DFT results

compound	space group	system	method	remark	average volume per atom [Å3/atom]	experiment
Ga1 In1 S3	R3c, rhombohedral	-	GGA-PBE	-	20.8	-
C1 Fe1 Ga1 Mn2	P4/mmm, tetragonal	-	PET-OMat-S (machine-learned potential)	-	10.9	-
Ge1 P4 Si2	P21/m, monoclinic	+3% [001] uniaxial strain	r²SCAN	-	22.3	-
matlockite-type BaFI	P4/nmm, tetragonal	-	PBE+D3	-	28.5	volume = 28.74 Å³/atom (diffraction)
antiferrodistortive strontium titanium trioxide	-	-2% equibiaxial strain in (001)	GGA-PBE	-	11.9	unstrained SrTiO3 (I4/mcm): volume = 11.84 Å³/atom (diffraction)
LiPtInPb	F-43m	-	GGA-PBE	-	20.3	-
corundum-type dititanium trioxide	R-3c, rhombohedral	-	GGA-PBEsol	-	10.2	volume = 10.44 Å³/atom (diffraction)
Cd3S2Se	P3m1	+1.5% biaxial strain in the (0001) plane	PET-OMAD-S (machine-learned potential)	-	26.3	-
Co3 Mn1 Ni1	R3m, rhombohedral	4 GPa	GGA-PBEsol	-	10.1	-
AlB2-type tantalum diboride	P6/mmm, hexagonal	-	PET-OMat-S (machine-learned potential)	-	9.2	volume = 8.93 Å³/atom (diffraction)
2H-WSSe	-	-	optB88-vdW	-	19.9	-
Ca1 S4 Zn3	P3m1, trigonal	-	PET-OMAD-S (machine-learned potential)	-	21.5	-
C54 TiSi2	Fddd	+0.75% uniaxial strain along [010]	SevenNet-0 (machine-learned potential)	-	14.3	unstrained TiSi2 (Fddd): volume = 14.14 Å³/atom (diffraction)
Ga1 Ge1 S4 Sb1	I-4m2, tetragonal	-	MACE-MPA-0 (machine-learned potential)	-	21.4	-
anatase titanium(IV) oxide	I41/amd, tetragonal	-	GGA-PBE	-	11.7	volume = 12.01 Å³/atom (diffraction)
Cu2ZnSnS4 (copper zinc tin sulphide)	I-42m, tetragonal	+1.5% [001] uniaxial strain	GGA-PBE	-	20.5	unstrained Cu2ZnSnS4 (I-4): volume = 20.02 Å³/atom (293 K, diffraction)
AuCuSn2	P3m1	-	LAK	-	22.2	-
Mn2 Pt1 Ru1	F-43m, cubic	-	GGA-PBEsol	not the ground state; doubtful	13.4	-
Ag1 W1	Cmmm, orthorhombic	2.5 GPa	EAM (force field)	-	16.8	-
Li1 Pt1	P-6m2, hexagonal	-	GGA-PBE	-	14.1	volume = 13.62 Å³/atom (diffraction)
Fe1 Hf1 P1	Pnma, orthorhombic	-	GGA-PBE	-	13.6	-
Ge1 Si3	P-4m2, tetragonal	-1% equibiaxial strain in (100)	PET-MAD-S 1.6 (machine-learned potential)	-	20.5	-
Fe3 Ge6 Mo3 Zr1	Cmm2, orthorhombic	-	GGA-PBE	not the ground state	15.5	-
zinc-blende gallium mononitride	-	-	PW91	-	12.1	GaN (P63mc): volume = 11.52 Å³/atom (diffraction)
Pb5 S4 Se2 Sn1	C2/m, monoclinic	-1.5% [010] uniaxial strain	PET-OMAD-S (machine-learned potential)	-	26.1	-
CdZnGa4O8	F-43m	-3.6% biaxial strain in the (110) plane	GFN1-xTB (tight binding)	-	11.5	-
Rh (elemental rhodium)	Fm-3m, cubic	10 GPa	MEAM (force field)	-	13.3	Rh (Fm-3m) at ambient pressure: volume = 13.75 Å³/atom (diffraction)
Li2VNbO6	R3	-	PET-OMAD-S (machine-learned potential)	-	9.9	-
Ag6SiWO8	R3	-	GGA-PBE	-	15.9	-
GaIn2BN4	Cm	-	GGA-PBE	-	12.4	-
TaWC2	R-3m	-	GGA-PBEsol	-	10.6	-
Al1 La2 O6 Sc1	Pm, monoclinic	-	GGA-PBEsol	-	14.9	-